Compound, Symmetry, System, Functional, Remark, Result, experiment
silver mercury gallium telluride (AgHg2GaTe4), I-42m, "under biaxial strain of -2.25% in the (001) plane, other dimensions fixed", DFT (PBEsol), -, calculated electronic band gap 0.0 eV, -
niobium aluminum gallium carbide (Nb6AlGaC2), Amm2, (010) in-plane biaxial strain of +2%, r2SCAN meta-GGA, -, calculated electronic band gap 0.0 eV, -
europium, P6_3/mmc, -, HSE12s, -, DOS near E_F (about ±0.2 eV) 1.221 states/eV per atom; electron spin polarization in an energy window around E_F 39.57 %; VRH shear modulus G 5.41 GPa; isotropic Young's modulus in the Voigt–Reuss–Hill (VRH) scheme 14.01 GPa; elastic constant C11 20.52 GPa; elastic constant C12 12.08 GPa, "Eu (Im-3m): shear modulus 7.9 GPa (CRC handbook value); Eu (bcc, Im-3m): Young's modulus 18.2 GPa (298 K)"
zirconium(IV) sulfide, P6_3mc, (0001) in-plane biaxial strain of -0.5%, r2SCAN+D3(BJ), -, calculated electronic band gap 1.3 eV, ZrS2 (P-3m1): band gap 1.68 eV (n-type)
LiPtNiGa intermetallic, F-43m, -, DFT-LDA, without LO-TO splitting, highest phonon wavenumber at q = 0 (without LO–TO splitting) 466 cm⁻¹, -
CdHg2ZnTe4, I-4, +0.8% biaxial strain in the (001) plane, SOGGA, doubtful: the gap is so narrow that the bands may be crossed or inverted, calculated electronic band gap 0.0 eV, -
Al4SnC2Se, P-6m2, -, HSE06 hybrid DFT, doubtful: it includes the strain energy of another functional's geometry, heat of formation -0.1 eV per atom, -
In4NAs2Sb, R3m, uniaxially strained by -1% along [0001], HSE06 hybrid DFT, -, calculated electronic band gap 0.0 eV, -
RaSrCaFeSe6, F-43m, -, r2SCAN meta-GGA, -, crystal density 5.268 g cm⁻³; average nearest-neighbour interatomic distance 2.705 Å; a-axis lattice constant 10.37 Å; first-shell ⟨d⟩ at the Se site 2.422 Å, -
InB4N3P2, R3m, -, TM, -, reflectivity at 589 nm 22.62 %; index of refraction n for 589 nm light 2.794; 589 nm extinction coefficient 0.221; index of refraction n for 193 nm light 3.185; 193 nm extinction coefficient 1.948, -
NiCo6Ge, P-6m2, -, DFT-LDA, -, DOS near E_F (about ±0.2 eV) 1.236 states/eV per atom; electron spin polarization in an energy window around E_F -61.00 %; VRH shear modulus G 95.91 GPa; isotropic Young's modulus in the Voigt–Reuss–Hill (VRH) scheme 255.4 GPa; elastic constant C11 387.7 GPa; elastic constant C12 212.0 GPa, -
calcium hafnium nitride (CaHfN2), P4/nmm, -, HSE06 hybrid DFT, -, heat of formation -1.5 eV per atom, -
zirconium niobium germanide (ZrNbGe), P4/nmm, -, mBEEF, -, DOS near E_F (about ±0.2 eV) 0.411 states/eV per atom, -
Sc2TaCo2 intermetallic, Cmmm, -, r2SCAN+rVV10, -, heat of formation -0.1 eV per atom, -
indium ruthenium oxide (InRuO3), Pnma, -, WC, -, magnetic moment per atom 0.1 μB per atom, -
silver chloride (AgCl3), R-3m, -, PBEsol0, -, volume per atom 26 Å³/atom, -
ytterbium indium nitride (Yb3InN2), P6_3/mmc, -, DFT (PBEsol), -, volume per atom 19 Å³/atom, -
Zr8MnNi intermetallic, C2/m, uniaxially strained by +1.5% along [010], PET-OMat-S (machine-learned potential), -, volume per atom 20 Å³/atom, -
La2Pd2Au3 intermetallic, C2/m, (010) in-plane biaxial strain of -1.5%, r2SCAN meta-GGA, -, distance from gold to the furthest atom in its first coordination sphere 3.312 Å; ε_zz (z normal to the (010) plane) 1.993 %, -
IrNiCu2 intermetallic, C2/m, (100) in-plane biaxial strain of +2%, HSE06 hybrid DFT, -, DOS near E_F (about ±0.2 eV) 0.383 states/eV per atom; average Fermi velocity 5.470 10⁵ m/s; ΔE vs. the undeformed cell 13.36 meV per atom; average in-plane stress (tensile positive) 8.400 GPa, -
indium gallium arsenide (In2GaAs3), C2/m, pressurized to 1 GPa, HSE06 hybrid DFT, -, calculated electronic band gap 0.0 eV, -
InGaAl4As4P2, Cm, in the InGaAl4Sb4P2 lattice, DFT (PBEsol), doubtful: the gap is so narrow that the bands may be inverted, electron effective mass m* 0.03 m_e, -
Mn3N, P-6m2, -, HSE06 hybrid DFT, -, calculated electronic band gap 0.0 eV, -
Cu7Pb intermetallic, Fm-3m, -, r2SCAN meta-GGA, -, heat of formation 0.2 eV per atom, -